First-principles data

Measurements on unstrained V3O5 (P2/c) find an ordered moment of 1.28 μB (for V, 1.5 K, neutron powder diffraction). PBEsol gives high-temperature trivanadium pentoxide (space group #15) (-3% biaxial strain in the (001) plane) an average DOS within approximately ±0.4 eV of the Fermi level of 0.674 states/eV per atom, a spin polarization ratio near the Fermi energy of 60.72 %, a highest spin magnetic moment among all atomic sites of 1.450 μ_B and a mean biaxial stress (tension positive) of -7.541 GPa.
AM05 gives cubic strontium tin oxide (remark: doubtful) a harmonic average of the effective mass of holes over crystal directions of 0.979 mₑ.
SevenNet-l3i5 (machine-learned potential) predicts that Sn₄Cu₃Au (space group #10) (+3% uniaxial strain along [100]) has an E(ε) − E(0) of 3.816 meV/atom and an applied uniaxial stress (σ > 0 for tension) of 1.926 GPa.
GFN1-xTB (tight binding) predicts that NbWS₄ (space group #187) (-0.5% biaxial strain in the (0001) plane) has an average DOS within approximately ±0.2 eV of the Fermi level of 0.727 states/eV per atom, an E(ε) − E(0) of 0.391 meV/atom and a mean biaxial stress (tension positive) of -0.968 GPa.
PBE gives NiPd₃Ge₄ (space group #6) a formation energy per atom of -0.35 eV atom⁻¹.
PBEsol predicts that elpasolite Cs2LiYCl6 (space group Fm-3m) (+2% uniaxial strain along [110]) (remark: without LO-TO splitting) has a highest-frequency Γ mode without LO–TO splitting of 279 cm-1.
Experimentally, unstrained ZnGeN2 (Pna21) has a volume of 11.40 Å³/atom (diffraction). PBE+D3(BJ) predicts that ZnGeN2 (space group P3m1) (+2.25% biaxial strain in the (0001) plane) has a volume of 12.3 Å3/atom.
MEAM (force field) gives Ni₃Co (space group #166) (-1.5% uniaxial strain along [0001]) an E(ε) − E(0) of 2.287 meV/atom and an applied uniaxial stress (σ > 0 for tension) of -4.465 GPa.
LDA gives lithium metathiogermanate (Li₂GeS₃) (space group #9) (+1.12% shear strain between [001] and [010]) an electron effective mass m* of 0.52 mₑ.
PBEsol gives a sheet of Sb2STe2 (remark: doubtful) an electron affinity χ of 4.05 eV.
In the lab, ZnO (zincite, P63mc) shows a formation enthalpy of -348.3 kJ/mol (298 K). PBEsol gives zinc monoxide (ZnO) (space group #186) (remark: doubtful: it includes the strain energy of another functional's geometry) a formation energy per atom of -1.44 eV atom⁻¹.
PBE predicts that Sn2Ge3Si3 (space group P3m1) has a cell parameter a of 4.124 Å, a lattice parameter c of 13.72 Å, a density ρ of 4.433 g cm⁻³ and a ⟨dNN⟩ of 2.500 Å.
As measured, InP (F-43m) has a hole mass of 0.4 m_e (298 K). RPBE predicts that zinc-blende indium monophosphide has a harmonic average of the effective mass of holes over crystal directions of 0.125 mₑ.
HSE06+D3(BJ) gives LiNaI₆O₁₆ (space group #81) (at 2.5 GPa) a calculated minimum vertical band gap of 4.098 eV.
As measured, GeO2 (P42/mnm) has a volume of 9.23 Å³/atom (diffraction). WC gives ideal β-cristobalite germanium(IV) oxide a volume of 20.9 Å3/atom.
EAM (force field) predicts that Co₆TaTi (space group #123) has a Hill-averaged shear modulus GH of 67.95 GPa, a modulus of elasticity (Hill average) of 181.6 GPa, a stiffness matrix element C11 of 236.8 GPa, a stiffness matrix element C12 of 167.1 GPa, a stiffness matrix element C13 of 156.9 GPa and a stiffness matrix element C33 of 230.7 GPa.
PBE predicts that Hf₂PbBaO₆ (space group #123) (remark: doubtful: it includes the strain energy of another functional's geometry) has a formation energy per atom of -2.84 eV atom⁻¹.
PET-OMAD-S (machine-learned potential) predicts that Al₅Ta₃ (space group #47) has a bulk modulus B0 of 143 GPa.
PBE gives TiSiC₂ (space group #156) (+3.6% biaxial strain in the (0001) plane, other dimensions held) an E(ε) − E(0) of 38.15 meV/atom and a mean biaxial stress (tension positive) of 13.36 GPa.
MACE-MPA-0 (machine-learned potential) predicts that AlGaSbAs (space group #160) (remark: without LO-TO splitting) has a highest-frequency Γ mode without LO–TO splitting of 305 cm-1.
LDA gives SnGeC₁₄ (space group #115) (+0.5% biaxial strain in the (001) plane) an E(ε) − E(0) of 0.844 meV/atom and a mean biaxial stress (tension positive) of 3.680 GPa.
PBEsol predicts that Ni₆PtFe (space group #123) (-1% biaxial strain in the (110) plane) has a cell parameter a of 3.545 Å, a lattice parameter c of 7.002 Å, a density ρ of 11.38 g cm⁻³, a ⟨dNN⟩ of 2.449 Å, a distance from nickel to the closest atom in its first coordination shell of 2.437 Å and a largest Ni–ligand distance in the first coordination shell of 2.546 Å.
EAM (force field) predicts that Al₄Cu₃Ni₅ (space group #156) (at 5 GPa) has a volume of 12.4 Å3/atom.
PBE0 predicts that Bi₂AlGa (space group #115) has a calculated minimum vertical band gap of 0.665 eV.